At the DFT (PBEsol) level, YCo₅ (P6/mmm, no. 191) (-1.5% uniaxial strain along [0001]) shows a mean transverse normal strain of 0.564 %.
According to DFT (PBEsol), anatase titanium dioxide (+1.2% uniaxial strain along [001]) has an average volume per atom of 11.4 Å3/atom. As measured, unstrained TiO2 (I41/amd) has a volume of 11.37 Å³/atom (298 K, diffraction).
According to revPBE, InGa₃As₂Sb₂ (Pm, no. 6) has a calculated bandgap of 0.00 eV.
According to HSE03, 1T-hafnium disulfide (P-3m1, no. 164) has a calculated min. direct gap of 2.486 eV.
According to r2SCAN meta-GGA, antifluorite magnesium stannide has a calculated min. direct gap of 2.020 eV. In experiments on it, the smallest direct gap is 1.2 eV.
At the PBE0@PBE level, CaZnSeTe (R3m, no. 160) shows a calculated bandgap of 3.02 eV.
According to r2SCAN meta-GGA, WMoO₆ (Amm2, no. 38) (at 6 GPa) has a calculated min. direct gap of 1.561 eV.
According to PET-MAD-S 1.6 (machine-learned potential), NaSr₂CBr (P4mm, no. 99) (+1.5% uniaxial strain along [100]) has an average volume per atom of 29.9 Å3/atom.